Calculated properties

DFT (PBEsol) run on CaNb2O6 (space group Pbcn) finished: theoretical Eg (direct) = 3.841 eV
MACE-MPA-0 (machine-learned potential) run on Ni-Sn compound Ni₅Sn₂ (space group P4/mmm), fixed Pt₅Sn₂ cell finished: bulk elastic modulus = 20 GPa
DFT (PBEsol) run on arsenopyrite-type rhodium diantimonide, +1.2% axial strain in the [100] direction finished: V/N = 21.7 Å³/atom; vs measured: unstrained RhSb2 (P21/c): volume 21.58 Å³/atom (diffraction)
HLE17 run on niobium tin sulfide NbSn₂S₆ (space group P3̄1m) finished: theoretical band gap Eg = 0.00 eV
MACE-MPA-0 (machine-learned potential) run on RbCrS₂O₈ (space group P3̄) (remark: without LO-TO splitting) finished: highest phonon wavenumber at q = 0 (without LO–TO splitting) = 1163 cm-1
DFT (PBEsol) run on CsCl-type rhodium aluminide, under biaxial strain of +1% in the (110) plane finished: V/N = 13.4 Å³/atom
DFT (PBEsol) run on Cd-Ni-Al compound CdNi₂Al (space group P4/mmm) finished: V/N = 13.1 Å³/atom
DFT (PBEsol) run on tungsten niobium germanide W₂NbGe₂ (space group P4/mbm) (remark: without LO-TO splitting) finished: highest phonon wavenumber at q = 0 (without LO–TO splitting) = 274 cm-1
DFT (LDA) run on W₄AlGeC₂ (space group P6̄m2) (remark: doubtful: it includes the strain energy of another functional's geometry) finished: ΔHf = 0.05 eV atom⁻¹
r2SCAN+rVV10+SOC run on CaY₂Au₂AgIn₃ (space group Ima2) (remark: doubtful: it includes the strain energy of another functional's geometry) finished: total-energy difference E − E(ordered Amm2) = -3.942 meV atom⁻¹
hybrid DFT (HSE06) run on vanadium cobalt germanide VCoGe₂ (space group P4/nmm) finished: D(E) averaged from about 0.2 eV below to about 0.2 eV above EF = 0.404 states/eV per atom
DFT (PBEsol) run on YScTe4 (space group C2/c) finished: theoretical band gap Eg = 0.00 eV
DSH run on cesium lithium zirconium fluoride CsLiZrF₆ (space group P312), under biaxial strain of +3% in the (0001) plane finished: theoretical Eg (direct) = 13.14 eV
rVV10 run on C₄H₆I₂N₂Zn (space group Cmcm) (remark: doubtful) finished: directionally averaged hole effective mass (harmonic mean) = 1.139 m₀
DFT (PBEsol) run on wolframite nickel tungstate, parallel (FM) spin order finished: net magnetic moment μ = 0.33 μ_B/atom
DFT (PBEsol) run on scheelite calcium tungstate finished: arithmetic mean of the Voigt and Reuss shear moduli = 28.71 GPa, E_VRH = 77.09 GPa, stiffness matrix element C11 = 142.8 GPa, stiffness matrix element C12 = 70.61 GPa, stiffness matrix element C13 = 45.93 GPa; vs measured: shear modulus 37.18 GPa (tetragonal, 295 K, Hill average of measured adiabatic single-crystal elastic constants), Young's modulus 96 GPa, C11 143 GPa (single crystal, 293 K), C12 61 GPa (scheelite, single crystal, 298 K), C13 56.17 GPa (300 K, ultrasound velocities)
SCAN run on GeTiO3 (space group P4mm), at 8 GPa (remark: doubtful) finished: average electron effective mass = 1.06 m₀
PBEsol+DMFT run on Co-Pd-Ni compound Co₄PdNi (space group Amm2) finished: maximum dynamically screened moment of a d shell in the paramagnetic state = 1.096 μB, largest instantaneous d-shell magnetic moment = 1.725 μB, mass enhancement m*/m = 2.556
SOGGA run on Fe-Ni compound Fe₃Ni (space group Immm), under 4 GPa finished: V/N = 10.8 Å³/atom
DFT (LDA) run on ordered In₀.₂₅Sc₀.₁₂₅Al₀.₆₂₅N (space group Cm) finished: ΔHf = -1.34 eV atom⁻¹
DFT (PBEsol) run on MgCu2-type PuNi₂ finished: ΔHf = -0.41 eV atom⁻¹
rVV10 run on C₆H₄S₄ (space group P2₁/c), under 6 GPa finished: theoretical Eg (direct) = 0.782 eV
SevenNet-l3i5 (machine-learned potential) run on magnesium gold phosphide MgAu₅P (space group P4/mmm) (remark: without LO-TO splitting) finished: highest phonon wavenumber at q = 0 (without LO–TO splitting) = 243 cm-1
hybrid DFT (HSE06) run on Ca3GeO (space group Imma), -1% uniaxial strain along [100] finished: theoretical Eg (direct) = 0.587 eV, strain energy = 0.838 meV atom⁻¹, applied uniaxial stress (σ > 0 for tension) = -1.287 GPa; vs measured: Ca3GeO (Imma): optical gap 0.8 eV (from a Tauc plot for a direct gap, at room temperature, by diffuse reflectance, on a pressed powder)